Q: What does PBE give for monoclinic Mg2GeSnN4 (Pc, No. 7)?
A: The average volume per atom is 13.2 Å3/atom.

Q: What does PET-OMat-S (machine-learned potential) give for trigonal B4N3P (P3m1, No. 156)?
A: The average volume per atom is 7.2 Å3/atom.

Task: estimate the r²SCAN result for tetragonal SrIn2Ta2O9 (I4/mmm, No. 139) (pressure: 4 GPa).
Answer: average volume per atom 12.7 Å3/atom

Q: What does rev-vdW-DF2 give for BaSn3O4 (Cm)?
A: The average volume per atom is 18.5 Å3/atom.

Task: estimate the PBE result for GaAl2InO6 (Cm) (+2% biaxial strain in the (001) plane).
Answer: average volume per atom 11.2 Å3/atom

Task: estimate the PBE result for hexagonal Pt2Au2CdGe (P-6m2, No. 187) (pressure: 3 GPa).
Answer: average volume per atom 17.0 Å3/atom

In experiments on Al (Fm-3m) at ambient pressure, the volume is 16.60 Å³/atom (diffraction).
Task: estimate the AM05 result for hcp Al (P63/mmc) (at 4.5 GPa).
Answer: average volume per atom 15.4 Å3/atom

Task: estimate the PET-OMat-S (machine-learned potential) result for hexagonal InBiS2 (P-6m2, No. 187).
Answer: average volume per atom 30.2 Å3/atom

In the lab, Ge (Fd-3m) shows a volume of 22.64 Å³/atom (298 K, diffraction).
Task: estimate the PW91 result for simple cubic germanium.
Answer: average volume per atom 20.6 Å3/atom

Task: estimate the PBE result for rhombohedral KLiTa2O6 (R3, No. 146) (pressure: 1.5 GPa) (remark: doubtful).
Answer: average volume per atom 12.7 Å3/atom

Q: What does LDA give for ZrTiO4 (Cm)?
A: The average volume per atom is 13.0 Å3/atom.

Q: What does r2SCAN+rVV10 give for trigonal SnTiS2Se2 (P3m1, No. 156) (biaxial ε∥ = +1%, (0001) plane)?
A: The average volume per atom is 23.1 Å3/atom.

Q: What does PET-MAD-S 1.6 (machine-learned potential) give for tetragonal tantalum diarsenide (I4/mmm, No. 139)?
A: The average volume per atom is 16.7 Å3/atom.

Q: What does PBEsol give for monoclinic TiW2Ge3Si3 (Cm, No. 8)?
A: The average volume per atom is 14.3 Å3/atom.

Task: estimate the PBEsol result for Cu3Au-type PtNi3.
Answer: average volume per atom 11.7 Å3/atom

Task: estimate the PBE+D3(BJ) result for monoclinic WHf2TiS5Se3 (Pm, No. 6).
Answer: average volume per atom 20.6 Å3/atom

Q: What does PBEsol give for hexagonal Al3V3N8 (P-6, No. 174)?
A: The average volume per atom is 12.4 Å3/atom.

Task: estimate the PBEsol result for orthorhombic Sc3InO4Se2 (Amm2, No. 38).
Answer: average volume per atom 14.9 Å3/atom

Q: What does PBEsol give for tetragonal Ga3AlN4 (P-4m2, No. 115)?
A: The average volume per atom is 11.1 Å3/atom.

Q: What does MACE-MPA-0 (machine-learned potential) give for rhombohedral Mg2TiGeO6 (R3, No. 146)?
A: The average volume per atom is 10.3 Å3/atom.

In experiments on unstrained PtHg2 (P4/mmm), the volume is 21.33 Å³/atom (diffraction).
Task: estimate the PBEsol result for PtHg2 (P4/mmm) (+1.5% uniaxial strain along [110]).
Answer: average volume per atom 22.0 Å3/atom

Task: estimate the SevenNet-0 (machine-learned potential) result for tetragonal In6AlAs7 (I-4m2, No. 119) (-1.5% uniaxial strain parallel to [110]).
Answer: average volume per atom 28.5 Å3/atom

Q: What does LDA give for trigonal NbSn2S6 (P-3m1, No. 164) (pressure: 6 GPa)?
A: The average volume per atom is 18.5 Å3/atom.

Q: What does PBE give for orthorhombic NiCu2Al3 (Fmm2, No. 42)?
A: The average volume per atom is 14.8 Å3/atom.

Task: estimate the MACE-MPA-0 (machine-learned potential) result for HfTiO4 (P21).
Answer: average volume per atom 10.4 Å3/atom

Q: What does SevenNet-0 (machine-learned potential) give for tetragonal Ba2TiPbO6 (P4/mmm, No. 123)?
A: The average volume per atom is 14.7 Å3/atom.

As measured, TiSe2 (P-3m1) has a volume of 21.80 Å³/atom (diffraction).
Q: What does GFN1-xTB (tight binding) give for tetragonal titanium diselenide (P4_2/nmc, No. 137) (remark: doubtful)?
A: The average volume per atom is 19.5 Å3/atom.

Q: What does PBEsol give for trigonal Cu2CdSnO4 (P-3m1, No. 164) (biaxial ε∥ = +0.5%, (10-10) plane)?
A: The average volume per atom is 14.5 Å3/atom.

Task: estimate the LDA result for Ac2ZnSn (Fm-3m) (-0.5% biaxial strain in the (001) plane).
Answer: average volume per atom 29.9 Å3/atom

Q: What does PBE give for monoclinic SbGa3N4 (Pm, No. 6)?
A: The average volume per atom is 13.2 Å3/atom.

Q: What does PBEsol give for osarsite (OsAsS) (P2_1/c, No. 14)?
A: The average volume per atom is 16.2 Å3/atom.

Q: What does PBE give for WMoO6 (Amm2)?
A: The average volume per atom is 14.5 Å3/atom.